DFT results

| Formula | Symmetry | System | Theory | Remark | Formation energy [eV per atom] | observed |
|---|---|---|---|---|---|---|
| Ti4V4Mn4Fe3Co | I4mm | - | SevenNet-0 (machine-learned potential) | - | -0.34 | - |
| BaSrZrPbO6 | F-43m | - | PBEsol | - | -2.57 | - |
| Sn2SiGeO8 | Immm | - | r2SCAN | - | -2.05 | - |
| MgAlInS4 | Imma | - | r2SCAN | doubtful: it includes the strain energy of another functional's geometry | -1.21 | - |
| Ag3BiSe3 | R3c | - | PW91 | doubtful: it includes the strain energy of another functional's geometry | -0.16 | - |
| TaNbO3 | Cm | - | LDA | - | -2.82 | - |
| defect chalcopyrite CdIn2Se4 | I-4 | - | PBEsol | - | -0.53 | - |
| marcasite-type RuAs2 | - | - | r2SCAN | - | -0.46 | - |
| BiSb3Se2Te2S2 | Cm | - | PBE+D4 | - | -0.25 | - |
| InGa5AsSb5 | Cm | - | PBEsol | doubtful: it includes the strain energy of another functional's geometry | -0.13 | - |
| GeSi2C2Sn | P3m1 | - | PBEsol | - | 0.38 | - |
| ScTaPd2Sn2 | R3m | - | PBE | - | -0.56 | - |
| Bi2Sc2S3Te3 | Cm | - | PBE+D3(BJ) | - | -0.92 | - |
| zincblende MgSe | - | - | PBEsol | - | -1.21 | MgSe (Fm-3m): formation enthalpy -293 kJ/mol (powder, tabulated experimental enthalpy) |
| Pt5Cu3Al2 | C2/m | - | r2SCAN+SOC | doubtful: it includes the strain energy of another functional's geometry | -0.44 | - |
| NaCuO | I4/mmm | - | PBEsol | - | -0.98 | - |
| Mo3ReS5TeSe2 | Pm | - | rev-vdW-DF2 | - | -0.67 | - |
| Ge3SSeTe | Cm | - | rev-vdW-DF2 | doubtful: it includes the strain energy of another functional's geometry | -0.26 | - |
| Ta3NbCr8 | P3m1 | - | MACE-MPA-0 (machine-learned potential) | - | -0.10 | - |
| Ga4Sb3P | P-43m | - | revPBE+D3(BJ) | doubtful: it includes the strain energy of another functional's geometry | -0.10 | - |
| rutile MgF2 | - | - | SevenNet-0 (machine-learned potential) | - | -3.51 | formation enthalpy -1124.2 kJ/mol (298 K) |
| Fe4Pt2NiPdB4 | Amm2 | - | PBE | - | -0.13 | - |
| Au5Bi | R32 | - | PBEsol | doubtful: it includes the strain energy of another functional's geometry | 0.05 | - |
| zincblende SiGe | - | - | PBEsol | - | 0.03 | - |
| Cs2GeCl6 | Fm-3m | - | PBEsol | - | -1.52 | formation enthalpy -1451 kJ/mol (single crystal, 298 K) |
| SnPtSe3S | - | nanosheet | PBEsol | doubtful: it includes the strain energy of another functional's geometry | -0.37 | - |
| Pb4Hf2Sb2O13 | Imm2 | - | SevenNet-l3i5 (machine-learned potential) | - | -1.99 | - |
| PtPdSi | Amm2 | - | PET-OMat-S (machine-learned potential) | - | -0.67 | - |
| melilite-type Ba2ZnGe2O7 | - | - | LDA | doubtful: it includes the strain energy of another functional's geometry | -2.43 | - |
| Zn2SO | P4/mmm | - | PBEsol | - | -0.74 | - |
| BiSbSeTe2 | R3m | sheet, 1 layer | LAK | doubtful: it includes the strain energy of another functional's geometry | -0.13 | - |
| CoNiRuSi6 | Imm2 | - | PW91 | doubtful: it includes the strain energy of another functional's geometry | -0.35 | - |